First-principles data

When Li4Ho3ScTe8 (space group P-3m1) is calculated with r²SCAN+rVV10, the V/N is 27.3 Å³/atom.
We ran GGA-PBEsol on LaYSeS (space group R3m) and found that its V/N is 23.9 Å³/atom.
When Ti7In2B12 (space group P-6m2) is calculated with r²SCAN, the V/N is 10.2 Å³/atom.
We ran r²SCAN on double perovskite Sr2AlTaO6 (space group Fm-3m) and found that its V/N is 11.8 Å³/atom.
When W7Si14N28F (space group P-6) is calculated with r²SCAN, the V/N is 10.8 Å³/atom.
We ran r²SCAN on NaNi6In13 (space group I-4m2) and found that its V/N is 19.5 Å³/atom.
When Ba7PtTi32O72 (space group Amm2) is calculated with r²SCAN, the V/N is 12.4 Å³/atom.
We ran r²SCAN on CoOsP (space group Pnma) and found that its V/N is 11.7 Å³/atom.
We ran r²SCAN+rVV10 on BaRu2Sb2 (space group P4/nmm) and found that its V/N is 22.7 Å³/atom.
We ran r²SCAN on TiRu7O16 (space group Immm) and found that its V/N is 10.5 Å³/atom.
We ran r²SCAN on Ni4RuBe4Te (space group P4/nmm) and found that its V/N is 11.8 Å³/atom.
We ran r²SCAN+rVV10 on KSr3N8 (space group P4/mmm) and found that its V/N is 15.6 Å³/atom.
Experimentally, PtBi2 (Pa-3) has a volume of 25.09 Å³/atom (diffraction). When PtBi2 (space group I4/mmm) is calculated with r²SCAN+rVV10, the V/N is 24.9 Å³/atom.
When Ba2V2O7 (space group C2/m) is calculated with r²SCANh, the V/N is 18.3 Å³/atom.
In experiments on Ba2YBiO6 (Fm-3m), the volume is 15.73 Å³/atom (diffraction). When Ba2YBiO6 (space group R-3) is calculated with GGA-PBEsol, the V/N is 15.6 Å³/atom.
When Ta4Ni25 (space group I-43m) is calculated with r²SCAN, the V/N is 11.4 Å³/atom.
When Ta3C2 (space group R3m) is calculated with r²SCAN, the V/N is 12.8 Å³/atom.
When AlW3N6 (space group P6_3/mcm) is calculated with r²SCAN, the V/N is 9.6 Å³/atom.
When Rb4Tl2PbHg8CdS16 (space group F222) is calculated with r²SCAN+rVV10, the V/N is 28.1 Å³/atom.
We ran HSE06+D3 on CaHg2Cd2O4(OH)Cl (space group P6_3mc) and found that its V/N is 16.1 Å³/atom.
When KC5 (space group Pmmm) is calculated with r²SCAN, the V/N is 12.0 Å³/atom.
We ran r²SCAN+rVV10 on NaHgZn2InTe5 (space group P212121) and found that its V/N is 30.6 Å³/atom.
We ran r²SCAN on HgZnF4 (space group I41/a) (no spin) and found that its V/N is 13.0 Å³/atom.
When Ni16Si7PoO32 (space group R3m) is calculated with r²SCAN+U, the V/N is 9.8 Å³/atom.
We ran r²SCAN+U+rVV10 on VO[BO2F(OH)] (space group P-1) and found that its V/N is 11.6 Å³/atom.
We ran r²SCAN on PtCuAl4 (space group P4/mmm) and found that its V/N is 16.4 Å³/atom.
When Sr18AgAu32 (space group Pmm2) is calculated with r²SCAN+rVV10, the V/N is 25.6 Å³/atom.
When RbTiO(OH)3 (space group R-3) is calculated with HSE, the V/N is 14.7 Å³/atom.
We ran r²SCAN on Ti4Sn2O9 (space group C2) and found that its V/N is 14.3 Å³/atom.
When Zr6Pt7Ga16 (space group Fm-3m) is calculated with r²SCAN, the V/N is 16.6 Å³/atom.
We ran r²SCAN on MgSc5N6 (space group C2/m) and found that its V/N is 11.3 Å³/atom.
When Mg5Nb4O15 (space group P1) is calculated with r²SCAN, the V/N is 11.0 Å³/atom.